Computed values

At the MACE-MPA-0 (machine-learned potential) level, Ti2WMoCo8 (P3m1) (at 6 GPa) shows a cell volume per atom of 11.9 Å³/atom.

At the DFT (PBEsol) level, hexagonal In3CuPt2La3 (No. 189) shows a cell volume per atom of 23.0 Å³/atom.

According to PET-MAD-S 1.6 (machine-learned potential), trigonal Bi2RaO6 (No. 162) has a cell volume per atom of 17.8 Å³/atom.

According to DFT (PBEsol), tetragonal Al4Cu3La2Mg (No. 115) has a cell volume per atom of 19.4 Å³/atom.

At the vdW-DF-C09 level, hexagonal BaSb (No. 194) shows a cell volume per atom of 41.3 Å³/atom.

According to DFT (PBEsol), tetragonal Ni3IrZr2Si4 (No. 115) has a cell volume per atom of 13.8 Å³/atom.

In the lab, IrNbGe (Pnma) shows a volume of 15.52 Å³/atom (diffraction). At the hybrid DFT (HSE06) level, tetragonal IrNbGe (No. 111) shows a cell volume per atom of 18.1 Å³/atom.

According to DFT (r2SCAN), monoclinic PbSnPd4YMg (No. 12) (at 10 GPa) has a cell volume per atom of 17.2 Å³/atom.

According to PET-OMat-S (machine-learned potential), hexagonal RbTe (No. 189) (at 0.5 GPa) has a cell volume per atom of 47.4 Å³/atom.

At the DFT (PBEsol) level, Fe6SnGe (P4/mmm) shows a cell volume per atom of 12.3 Å³/atom.

At the MACE-MPA-0 (machine-learned potential) level, orthorhombic TiHfSi4 (No. 22) (+1.2% biaxial strain in the (001) plane) shows a cell volume per atom of 15.4 Å³/atom.

According to DFT (r2SCAN), tetragonal Ni7VGe2 (No. 139) (at 6 GPa) has a cell volume per atom of 11.9 Å³/atom.